First-principles data

When Al5B2N7 in R3m is calculated with PET-OMAD-S (machine-learned potential), the V/N is 9 Å^3/atom.

We ran MS2 on ScHf2Nb in Pmm2 and found that its V/N is 21 Å^3/atom.

When AlGa2N3 in Imm2 ((001) biaxial strain, ε = +1%) is calculated with PBEsol, the V/N is 11 Å^3/atom.

We ran PBEsol on TaW2MoP4 in Amm2 and found that its V/N is 15 Å^3/atom.

We ran revPBE on Laves phase RbBi2 and found that its V/N is 40 Å^3/atom.

We ran PBEsol on ordered Hg0.5Zn0.5S in P2 (under uniaxial strain of -2.4% in the [001] direction) and found that its V/N is 20 Å^3/atom.

We ran WC on Hf2WVO8 in Cmmm and found that its V/N is 12 Å^3/atom.

We ran PBEsol on defect chalcopyrite HgAl2Te4 and found that its V/N is 32 Å^3/atom.

When LiIrAl2 in Fm-3m is calculated with r²SCAN, the V/N is 14 Å^3/atom. In the lab, LiIrAl2 (Fm-3m) shows a volume of 13.54 Å³/atom (diffraction).

When Os4Cd3Si3 in C2/m is calculated with PET-MAD-S 1.6 (machine-learned potential), the V/N is 15 Å^3/atom.

We ran rev-vdW-DF2 on SnGe3SSe3 in Pm and found that its V/N is 24 Å^3/atom.

We ran PET-OMat-S (machine-learned potential) on Sn3C5 in P-43m and found that its V/N is 13 Å^3/atom.

We ran PBEsol on alpha2-Ti3Al ((0001) biaxial strain, ε = -0.75%) and found that its V/N is 16 Å^3/atom. Experiment gives unstrained Ti3Al (P63/mmc) a volume of 16.72 Å³/atom (300 K, diffraction).

We ran MACE-MPA-0 (machine-learned potential) on Fe3Co4Pt in Cmmm (under uniaxial strain of +2.4% in the [001] direction) and found that its V/N is 12 Å^3/atom.

When CdZn3Te4 in P-43m is calculated with rev-vdW-DF2, the V/N is 31 Å^3/atom.

We ran PBE on Co3Ni2Si10 in R-3m ((11-20) biaxial strain, ε = -0.8%) and found that its V/N is 13 Å^3/atom.